HSE06@PBE predicts that ordered Al0.5Ga0.5P0.75As0.25 in Pm, no. 6 (under uniaxial strain of +1.6% in the [100] direction) has a theoretical E_g^dir of 2.152 eV.

PBE gives YInGa2O6 in Cm (+1.2% uniaxial strain along [100]) a theoretical E_g^dir of 1.950 eV.

HSE06@PBE gives an atomically thin sheet of diarsenic triselenide (ε_xx = +1.6%, other strain components zero, x ∥ shortest lattice vector) a theoretical E_g^dir of 2.514 eV.

HSE06@PBE predicts that ordered ZnS0.5Se0.5 in P3m1, no. 156 has a theoretical E_g^dir of 2.575 eV.

HSE06@PBE predicts that GeSi3O8 in C2 has a theoretical E_g^dir of 6.730 eV.

B3PW91 predicts that ordered Cd0.75Hg0.25Se in P3m1, no. 156 has a theoretical E_g^dir of 1.157 eV.

Experimentally, GaAl2N3 (alloy, P63mc) has a band gap of 4.87 eV (film, optical transmittance and reflectance). HSE03 predicts that GaAl2N3 in Cm, no. 8 (ordering with Cm symmetry, 44% of pairs unlike) has a theoretical E_g^dir of 4.230 eV.

PBE+D3 predicts that cubic potassium zinc trifluoride (under uniaxial strain of -2% in the [001] direction) has a theoretical E_g^dir of 5.277 eV.

HSE06@PBE predicts that ordered InP0.8Sb0.2 in I-4, no. 82 has a theoretical E_g^dir of 1.025 eV.

vdW-DF-C09 predicts that ZnPbO2 in P4mm, no. 99 has a theoretical E_g^dir of 1.125 eV.

PBE gives KLaHfTiO6 in F-43m (at 9 GPa) a theoretical E_g^dir of 2.395 eV.

LDA predicts that In2TlScI6 in Fm-3m (at 8 GPa) has a theoretical E_g^dir of 0.886 eV.

Measurements on unstrained ZnTe (cubic, F-43m) find a band gap of 2.26 eV (300 K). HSE06@PBE gives ZnTe in P6422 (+0.75% biaxial strain in the (0001) plane) a theoretical E_g^dir of 1.128 eV.

GLLB-SC predicts that Mo2SeTe3 in P3m1 (+1% uniaxial strain along [11-20]) has a theoretical E_g^dir of 1.034 eV.

In the lab, unstrained KTaO3 (Pm-3m) shows a smallest direct gap of 4.35 eV (single crystal, spectroscopic ellipsometry). GLLB-SC predicts that perovskite potassium metatantalate (under uniaxial strain of +1.5% in the [110] direction) has a theoretical E_g^dir of 4.868 eV.

GW (G₀W₀@PBE) predicts that ordered GaP0.75As0.25 in Amm2, no. 38 has a theoretical E_g^dir of 2.073 eV.